Simulation summary

With PBEsol, we obtain for the (0 0 1) MnP-type PtSi surface (t_film = 11.8 Å) a surface energy of 1.72 J/m2.
When ZnTe (F-43m) is measured, the band gap is 2.26 eV (bulk). With rev-vdW-DF2, we obtain for ZnTe a theoretical smallest direct gap of 0.938 eV.
Calculations on the neutral Ge vacancy (next to 2 C and 2 Ge) in Ge3C in P-4m2, no. 115 (32-atom host supercell) with RPBE yield a density of states within about 0.4 eV of the Fermi level of 0.243 states/eV per atom.
When bulk MgO (Fm-3m) is measured, the band gap is 7.8 eV. With HSEsol, we obtain for the (110) surface of MgO in Fm-3m (13.5 Å film) a theoretical smallest direct gap of 3.497 eV.
With PBE, we obtain for the neutral In vacancy (next to 3 C and 1 O) in In2CO in P3m1, no. 156 (36-atom supercell, elemental reference states) a defect formation energy of 4.28 eV.
Experiment gives YN (Fm-3m) a smallest direct gap of 1.45 eV (powder, optical absorption edge). Calculations on rock-salt YN with GLLB-SC yield a theoretical smallest direct gap of 1.969 eV.
Calculations on Hf substituting for Sc in ScNbCo2Sb2 in R3m (1 in 4) with LDA yield a substitution energy of 0.92 eV.
Calculations on the (1 1 0) AlAs surface (t_film = 18.1 Å) with PBEsol yield a surface energy of 0.82 J/m2.
With r2SCAN, we obtain for the (0 1 0) Ga3AlAs2P2 surface in Cm, no. 8 (t_film = 7.9 Å) an electron affinity of 4.06 eV.
Experimentally, bulk Ag (Fm-3m) has a band gap of 0 eV (a metal, no gap). With PBE, we obtain for the (11-20) 2H-Ag surface (t_film = 8.8 Å) a theoretical band gap of 0.00 eV.
Calculations on the (110) surface of NaH in Fm-3m (5.1 Å film) with revPBE+D3 yield an electron affinity of 1.82 eV.
With PBEsol, we obtain for HfMoN2 in P-6m2, no. 187 an elastic Debye temperature of 504.1 K.
Calculations on the (0 1 0) W2MoN3 surface in Cm, no. 8 (t_film = 8.6 Å) with PBE yield a density of states within about 0.2 eV of the Fermi level of 0.549 states/eV per atom.
Calculations on InGaAl2P4 in Cm, no. 8 with PBEsol yield a theoretical band gap of 1.36 eV.
With PBEsol, we obtain for the (100) surface of Ti4CN in I-4m2 (4.2 Å film) a mean distance to the nearest neighbour of 2.058 Å, a distance between the film's outermost nuclei of 2.396 Å and a shortest distance between two atoms of 2.031 Å.
With PBE, we obtain for Al substituting for Si (site 3 of 4) in SnSi7 in P-4m2, no. 115 (on 1 of 28 sublattice sites) a substitution energy of 0.62 eV.
Calculations on a neutral Si vacancy in GeSiO4 in I-4 (30-atom cell) with PBE yield a theoretical widest gap near the Fermi level of 3.018 eV and a theoretical gap between filled and empty levels of 3.018 eV.
Calculations on the (1 0 0) Cd3SeTe2 surface in I-4m2, no. 119 (t_film = 9.0 Å) with PBEsol yield a theoretical smallest direct gap of 1.274 eV.
Calculations on the (0001) surface of Sn in P63/mmc (7.7 Å film, hydrogen-capped) with PBE yield a distance between the film's outermost nuclei other than H of 4.652 Å and a shortest distance between two atoms other than H of 2.850 Å.
With PW91, we obtain for the (010) surface of TiVSi4 in Amm2 (3.5 Å film) a density of states within about 0.2 eV of the Fermi level of 1.210 states/eV per atom.
Calculations on the (11-20) surface of Ge4Si3C in R3m (9.4 Å film) with LDA yield a work function of 4.65 eV.
Calculations on the (1 0 1) WGe2 surface in I4/mmm, no. 139 (t_film = 9.3 Å) with LDA yield a density of states within about 0.2 eV of the Fermi level of 0.424 states/eV per atom.
Calculations on the neutral Ga vacancy (site 5 of 6) in Ga6Al2P7As in P3m1, no. 156 (48-atom host supercell) with r2SCAN yield a theoretical gap between filled and empty levels of 0.000 eV.
Calculations on a sheet of CrSiTe3 in R-3 (2 layers) with rev-vdW-DF2 yield a hole mass (harmonic mean over directions) of 0.304 m_e and a largest spin moment on one atom of 3.023 μB.